formula  symmetry  system  method  remark  result  experiment
K4OBr2  I4/mmm  -  r²SCANh  -  theoretical max. energy gap near E_F 2.087 eV; theoretical gap between the highest occupied and lowest unoccupied levels 2.087 eV  -
cubic indium pyrosilicate (In2Si2O7)  Fd-3m, No. 227  germanium dopant on a silicon site (Ge_Si), 1 out of 8  HSE06  -  theoretical max. energy gap near E_F 3.671 eV; theoretical gap between the highest occupied and lowest unoccupied levels 3.671 eV  -
cubic BNbO4  F-43m, No. 216  fluorine dopant on an oxygen site (F_O), 1 out of 16  HSE06  -  theoretical max. energy gap near E_F 4.817 eV; theoretical gap between the highest occupied and lowest unoccupied levels 0.736 eV; net spin magnetic moment per cell 1 μB; maximum local spin moment 0.239 μB  -
palmierite-type strontium orthovanadate  -  phosphorus dopant on an oxygen site (P_O) (5-fold site), 1 out of 32  HSE06  -  theoretical max. energy gap near E_F 1.770 eV; theoretical gap between the highest occupied and lowest unoccupied levels 1.770 eV; net spin magnetic moment per cell 1 μB; maximum local spin moment 0.421 μB  undoped Sr3V2O8 (rhombohedral, R-3m): optical gap 3.85 eV (fundamental absorption boundary, optical absorption)
monoclinic MgO7Zn6  Cm, No. 8  -  HSE06  -  theoretical max. energy gap near E_F 2.678 eV; theoretical gap between the highest occupied and lowest unoccupied levels 2.678 eV  -
trigonal RaS3Sr2  P-3m1, No. 164  neutral vacant radium site (Va_Ra), 24-atom host supercell  DSH  doubtful: the run may have ended in a false, metastable or unconverged electronic or spin state  theoretical max. energy gap near E_F 3.449 eV; theoretical gap between the highest occupied and lowest unoccupied levels 0.000 eV  -
cubic strontium titanium trioxide  -  barium dopant on a strontium site (Ba_Sr), 1 out of 8  PBEsol  -  theoretical max. energy gap near E_F 1.808 eV; theoretical gap between the highest occupied and lowest unoccupied levels 1.808 eV  undoped SrTiO3 (Pm-3m): band gap 3.2 eV (bulk)
delafossite ScCuO2  R-3m  Ag substituting for Cu, 1 in 7  optPBE-vdW  -  theoretical max. energy gap near E_F 2.376 eV; theoretical gap between the highest occupied and lowest unoccupied levels 2.376 eV  undoped ScCuO2 (3-layer polytype, R-3m): optical gap 3.88 eV (powder, UV-vis absorption spectra)